PBE0 predicts that Pb3Ti2SnO9 (lead titanium tin oxide) (Pm) has a calculated smallest valence-to-conduction band gap at the same k-point of 3.876 eV.
As measured, unstrained SiO2 (P42/mnm) has an optical gap of 8.75 eV (single crystal, 290 K, optical absorption threshold). LDA predicts that SiO2 (Pccn) ((100)-plane biaxial strain: +3%) has a calculated smallest valence-to-conduction band gap at the same k-point of 5.270 eV.
HSE06@PBE gives W2SeTe3 (P3m1) (-1.6% biaxial strain in the (0001) plane) a calculated smallest valence-to-conduction band gap at the same k-point of 1.552 eV.
LDA gives Cs2Tl2Br3F3 (R3m) a calculated smallest valence-to-conduction band gap at the same k-point of 1.938 eV.
LDA predicts that Si2CO6 (C2) ((001)-plane biaxial strain: -0.5%) has a calculated smallest valence-to-conduction band gap at the same k-point of 6.477 eV.
Experimentally, Ta2O5 (Amm2) has a band gap of 4.0 eV (powder, diffuse reflectance). HSE06@PBE predicts that Ta2O5 (tantalum oxide) (I4/mmm) has a calculated smallest valence-to-conduction band gap at the same k-point of 3.466 eV.
PBE0@PBE gives W3MoS5Se3 (Pm) (at 6 GPa) a calculated smallest valence-to-conduction band gap at the same k-point of 2.253 eV.
As measured, unstrained BeO (P63mc) has a band gap of 10.6 eV. GW (G0W0 from LDA) gives bromellite (BeO) (+1.6% [0001] uniaxial strain) a calculated smallest valence-to-conduction band gap at the same k-point of 10.54 eV.
PBE0@PBE gives LaTaO4 (lanthanum tantalum oxide) (Cmc21) ((001)-plane biaxial strain: -3.6%) a calculated smallest valence-to-conduction band gap at the same k-point of 6.335 eV.
GW (G0W0 from PBE) predicts that Al3PAsSb (P3m1) (-1.5% biaxial strain in the (0001) plane) has a calculated smallest valence-to-conduction band gap at the same k-point of 1.332 eV.
GW (G0W0 from PBE) predicts that B2NP (P3m1) (+2% biaxial strain in (11-20), no Poisson relaxation) has a calculated smallest valence-to-conduction band gap at the same k-point of 1.603 eV.
In experiments on ZnTe (P63mc), the band gap is 2.3 eV (nanostructure, micro-photoluminescence of single nanowires at room temperature). HSE06@PBE gives wurtzite ZnTe (P63mc) a calculated smallest valence-to-conduction band gap at the same k-point of 2.253 eV.
As measured, CsBr (Pm-3m) has a band gap of 7.3 eV. GW (G0W0 from PBE) predicts that CsCl-type CsBr (Pm-3m) has a calculated smallest valence-to-conduction band gap at the same k-point of 6.502 eV.
GLLB-SC gives PbTiO3 (R3m) a calculated smallest valence-to-conduction band gap at the same k-point of 3.998 eV.
HSE06 predicts that ordered PbZr0.5Hf0.5O3 (Pmm2) has a calculated smallest valence-to-conduction band gap at the same k-point of 3.719 eV.
HSE06 predicts that Ag2MgC2O6 (R-3) (on the lattice of Na2MgC2O6) has a calculated smallest valence-to-conduction band gap at the same k-point of 3.590 eV.
HSE06@PBE predicts that Ca3BN3 (P4/mmm) (+0.75% [100] uniaxial strain) has a calculated smallest valence-to-conduction band gap at the same k-point of 1.590 eV.
PBE0@PBE predicts that ordered Ge1.5Si1.5N4 (C2) ((010)-plane biaxial strain: -2%) has a calculated smallest valence-to-conduction band gap at the same k-point of 5.448 eV.
r2SCAN gives Ba2SrTi3O9 (barium strontium titanium oxide) (Pmm2) (+0.5% [100] uniaxial strain) a calculated smallest valence-to-conduction band gap at the same k-point of 2.622 eV.
Experiment gives TlBiSSe (trigonal layered, hexagonal setting, S/Se disordered, R-3m) a band gap of 0.03 eV (2 K, infrared magneto-transmission). HSE06 gives TlBiSSe (C2/m) a calculated smallest valence-to-conduction band gap at the same k-point of 0.798 eV.
Measurements on InP (F-43m) find a band gap of 1.35 eV (300 K). r²SCAN+D3(BJ) gives InP (indium phosphide) (R-3m) a calculated smallest valence-to-conduction band gap at the same k-point of 0.842 eV.
PBE0@PBE gives anti-Ruddlesden-Popper Ca4Sb2O ((001)-plane biaxial strain: -1%) a calculated smallest valence-to-conduction band gap at the same k-point of 2.649 eV.
HSE06 predicts that a two-dimensional (2D) nanosheet of ordered Sn0.75Ge0.25S2 (+3% uniaxial strain along the shortest lattice vector) has a calculated smallest valence-to-conduction band gap at the same k-point of 2.017 eV.
In the lab, ZnS (P63mc) shows a band gap of 3.91 eV (2H, 2 K, gap at Gamma). PBE0@PBE predicts that wurtzite ZnS (P63mc) has a calculated smallest valence-to-conduction band gap at the same k-point of 4.359 eV.